LDA gives ZnAlBO4 [I-4] (+1.6% (001) biaxial strain) a computed smallest direct gap of 4.383 eV. evGW0@PBEsol predicts that CsNaAuBi [Ama2] has a computed smallest direct gap of 0.997 eV. HSE06 predicts that SrCuH3 [Cmc2_1] (at a pressure of 5 GPa) has a computed smallest direct gap of 2.181 eV. LAK predicts that SrAl2C2 [P-3m1] (under biaxial strain of +1% in the (0001) plane, other dimensions fixed) has a computed smallest direct gap of 1.857 eV. B3LYP gives silicon carbide (SiC) [Imm2] a computed smallest direct gap of 3.177 eV. Measurements on SiC (cubic, F-43m) find a smallest direct gap of 6.0 eV (300 K). r2SCAN predicts that CaCdO2 [P3_121] (in the unit cell of SrCdO2) has a computed smallest direct gap of 1.784 eV. When unstrained Cd0.5Ca0.5O (alloy, Fm-3m) is measured, the optical gap is 2.83 eV. PBEsol gives SrCaW2O8 [I-4] a computed smallest direct gap of 4.245 eV. evGW@r²SCAN gives SnGeO4 [Cmmm] a computed smallest direct gap of 3.719 eV. HISS predicts that AgNb3O8 [C2/c] has a computed smallest direct gap of 4.120 eV and a hole mass (harmonic mean over directions) of 1.701 m_e. HSE06+D3 gives GaCl2Br [C2/m] (at a pressure of 1.5 GPa) a computed smallest direct gap of 5.102 eV. evGW0@r²SCAN gives Y2Ge2O7 [C2/m] (+1% biaxial strain in the (001) plane) a computed smallest direct gap of 6.720 eV. r2SCAN gives LiTaN2 [I-42d] a computed smallest direct gap of 2.812 eV.